| crystal | space group | case | functional | remark | highest zone-center phonon frequency [cm⁻¹] | measured |
|---|---|---|---|---|---|---|
| antiperovskite Ca3SbN | - | uniaxial [110] strain of +1% | PET-OMat-S (machine-learned potential) | without LO-TO splitting | 315 | - |
| tausonite (SrTiO3) | - | - | PBE+U | without LO-TO splitting | 531 | highest zone-centre phonon 546 cm⁻¹ (cubic perovskite, earlier experimental reports) |
| LiCaAgAl | F-43m | at 2.5 GPa | GGA-PBE | without LO-TO splitting | 330 | - |
| ZrN | P63/mmc | (10-10) biaxial strain, ε_∥ = +2.25%, ε_⊥ = 0 | GGA-PBE | without LO-TO splitting | 565 | - |
| C3Si7 | R3m | - | PET-MAD-S 1.6 (machine-learned potential) | without LO-TO splitting | 826 | - |
| IrPdGe2 | P21 | - | PET-OMat-S (machine-learned potential) | without LO-TO splitting | 204 | - |
| Al2NP | R3m | - | revPBE | without LO-TO splitting | 622 | - |
| SiSn | R-3m | -1% biaxial strain in the (11-20) plane | PET-OMat-S (machine-learned potential) | without LO-TO splitting | 445 | - |